First-principles data

Q: What does r2SCAN+rVV10 with HSE06 band edges give for P4/mmm CoPt(100) on P42/nmc ZrO2(100) (remark: this method failed a lab check: a barrier's change between two metals on one substrate)?
A: The electron barrier height is 1.86 eV and the hole barrier height is 3.83 eV.

Experimentally, Ti on AlSb has a Schottky barrier for holes of 0.53 eV (p-type).
Q: What does r2SCAN+rVV10 with HSE06 band edges give for the Ti(0001) [P63/mmc]/AlSb(111)B [F-43m] contact (remark: this method failed a lab check: a barrier's change between two metals on one substrate)?
A: The electron barrier height is 1.35 eV and the hole barrier height is 0.201 eV.

Task: estimate the DFT-r2SCAN result for cubic Hf3ZnN in Pm-3m.
Answer: cell volume per atom 17 Å³/atom

Task: estimate the r2SCAN+rVV10 result for PbF2(111) [Fm-3m] on top of Ag2BaSnS4(100) [I222].
Answer: interfacial work of separation 0.688 J/m2, minimum interfacial distance 2.53 Å and interfacial dipole energy -0.350 eV

Task: estimate the r2SCAN+rVV10 result for AgScO2(01-12) [R-3m] on top of SrTiO3(110) [Pm-3m].
Answer: interfacial work of separation 1.21 J/m2, minimum interfacial distance 1.86 Å and interfacial dipole energy -0.352 eV

Task: estimate the a dielectric-dependent hybrid + spin-orbit coupling result for β-In0.25Ga1.75O3/β-Al1.25In0.5Ga0.25O3 on β-Al0.25In0.25Ga1.5O3(010).
Answer: conduction band lineup (β-Al1.25In0.5Ga0.25O3 measured from β-In0.25Ga1.75O3) 0.643 eV, calculated bandgap of β-In0.25Ga1.75O3 4.79 eV and calculated bandgap of β-Al1.25In0.5Ga0.25O3 5.53 eV

Q: What does r2SCAN+rVV10 give for AgScO2(0001) [R-3m] on top of BaMoO4(001) [I41/a]?
A: The interfacial work of separation is 0.684 J/m2, the minimum interfacial distance is 2.17 Å and the interfacial dipole energy is 0.260 eV.

Task: estimate the r2SCAN+rVV10 result for BiO2(100) [C2/c] on top of LaAlO3(01-12) [R-3c].
Answer: minimum interfacial distance 1.96 Å

Task: estimate the r2SCAN+rVV10 result for PbSe(100) [Fm-3m] on top of LaP(100) [Fm-3m], lattice match 2.
Answer: interfacial work of separation 0.633 J/m2, minimum interfacial distance 2.94 Å and interfacial dipole energy 0.428 eV

Q: What does DFT-r2SCAN give for hexagonal Ta2SiC in P63/mmc?
A: The modulus of rigidity (G) is 121 GPa and the Young modulus is 310 GPa.

Q: What does DFT-r2SCAN give for the (0001) surface of Sc3InB4 in P-6m2?
A: The surface energy is 1.3 J/m2.

Q: What does r2SCAN+rVV10 with HSE06 band edges give for Re(0001) on Sc2Si2O7(111) (thortveitite structure)?
A: The electron barrier height is 2.25 eV.

Q: What does r2SCAN+rVV10 with HSE06 band edges give for Be(0001) on BeO(11−20) (wurtzite structure)?
A: The electron barrier height is 5.15 eV.

Q: What does HSE06 + spin-orbit coupling give for In0.8125Ga0.1875As/In0.125Al0.75Ga0.125As0.4375Sb0.5625 on In0.75Al0.25As(001)?
A: The conduction band lineup (In0.125Al0.75Ga0.125As0.4375Sb0.5625 measured from In0.8125Ga0.1875As) is 1.18 eV, the valence band lineup (In0.8125Ga0.1875As measured from In0.125Al0.75Ga0.125As0.4375Sb0.5625) is -0.0924 eV, the calculated bandgap of In0.8125Ga0.1875As is 0.406 eV and the calculated bandgap of In0.125Al0.75Ga0.125As0.4375Sb0.5625 is 1.49 eV.

Task: estimate the r2SCAN+rVV10 result for LiCl(100) [Fm-3m] on top of Li3NbO4(100) [I-43m].
Answer: interfacial work of separation 0.386 J/m2, minimum interfacial distance 2.02 Å and interfacial dipole energy 0.471 eV

In experiments on V2B3 (Cmcm), the volume is 8.41 Å³/atom (diffraction).
Q: What does DFT-r2SCAN give for orthorhombic V2B3 in Cmcm?
A: The cell volume per atom is 8 Å³/atom.

Q: What does r2SCAN+rVV10 with HSE06 band edges give for a Cr(110) coating on baddeleyite-type ZrO2(−111)?
A: The electron barrier height is 1.10 eV.

Task: estimate the r2SCAN+rVV10 with HSE06 band edges result for Pm-3m KMgF3(100) on R-3m Sr3V2O8(0001).
Answer: valence band lineup (KMgF3 measured from Sr3V2O8) -2.41 eV and conduction band lineup (KMgF3 measured from Sr3V2O8) 2.15 eV

Q: What does r2SCAN+rVV10 give for Fm-3m Pt(100) on P-6m2 NbN(10-11), fit 4?
A: The interfacial work of separation is 5.35 J/m2, the minimum interfacial distance is 2.61 Å and the ΔΦ (Pt relative to NbN) is 2.23 eV.

Q: What does DFT-r2SCAN give for In3ZrSn3O12 in R3?
A: The in-plane strain for the best simple symmetry-conserving match to (111)-oriented SrTiO3 is 0.3 %.

Q: What does r2SCAN+rVV10 give for LiI(100) [Fm-3m] on top of Cu2HgSiTe4(001) [I-42m]?
A: The interfacial work of separation is 0.393 J/m2, the minimum interfacial distance is 2.82 Å and the interfacial dipole energy is -0.424 eV.

Task: estimate the a dielectric-dependent hybrid + spin-orbit coupling result for LaScO3/KNbO3, strained to LaScO3 (001).
Answer: valence band lineup (LaScO3 measured from KNbO3) -0.278 eV, calculated bandgap of LaScO3 6.17 eV and calculated bandgap of KNbO3 2.79 eV

Q: What does HSE06 + spin-orbit coupling give for GaSb/Al0.6875In0.3125As, strained to In0.75Al0.25As (110)?
A: The conduction band lineup (Al0.6875In0.3125As measured from GaSb) is -0.309 eV, the valence band lineup (GaSb measured from Al0.6875In0.3125As) is 1.03 eV, the calculated bandgap of GaSb is 0.589 eV and the calculated bandgap of Al0.6875In0.3125As is 1.30 eV.

Q: What does r2SCAN+rVV10 give for Ge(100) [Fd-3m] on top of CaGeN2(001) [I-42d]?
A: The minimum interfacial distance is 1.83 Å.